* wurtzite InAs in P63mc, +2% biaxial strain in the (0001) plane, other dimensions held: GFN1-xTB (tight binding) (remark: without LO-TO splitting) highest phonon wavenumber at q = 0 (without LO–TO splitting) 218 cm-1 [expt.: InAs (P63mc): highest zone-centre phonon = 217.2 cm⁻¹ (nanostructure, 78 K, Raman scattering)]
* Al: DFT (LDA) lattice parameter a 3.986 Å, ρ_calc 2.830 g cm⁻³, mean nearest-neighbour (NN) spacing 2.819 Å [expt.: a = 4.04 Å (fcc, 298 K), density = 2.7 g/cm³ (cubic, 293 K)]
* cubic TiIr4Al in No. 216: MACE-MPA-0 (machine-learned potential) (remark: without LO-TO splitting) highest phonon wavenumber at q = 0 (without LO–TO splitting) 285 cm-1
* SnSrHf2O6 in Amm2: SevenNet-l3i5 (machine-learned potential) cell volume per atom 14.4 Å^3/atom
* Pb4Sn2P2O13 in Imm2: DFT-PBEsol calculated band gap 0.85 eV
* WMoSe4, sheet: r²SCAN+rVV10 valence band maximum below the vacuum level 5.46 eV
* tetragonal Mn2FeCo in No. 123: MEAM (force field) single-crystal elastic constant C44 97.30 GPa, ν_H 0.352
* FeSi-type RuSi in No. 198: CHGNet 0.3.0 (machine-learned potential) (remark: without LO-TO splitting) highest phonon wavenumber at q = 0 (without LO–TO splitting) 233 cm-1
* monoclinic Nb2CN in No. 6, -3% (100) biaxial strain: CHGNet 0.3.0 (machine-learned potential) strain-induced change in total energy 13.86 meV/atom, average in-plane stress (σ_xx + σ_yy)/2 (tensile > 0) -7.105 GPa
* PtVSi in P63/mmc, +1.5% biaxial strain in the (0001) plane: DFT-PBEsol net magnetic moment μ 0.14 μB per atom
* hcp Cu in No. 194, +0.8% (0001) biaxial strain: SevenNet-0 (machine-learned potential) (remark: without LO-TO splitting) highest phonon wavenumber at q = 0 (without LO–TO splitting) 239 cm-1
* orthorhombic CoMnB2 in No. 38: DFT-PBE ΔE_f -0.40 eV atom⁻¹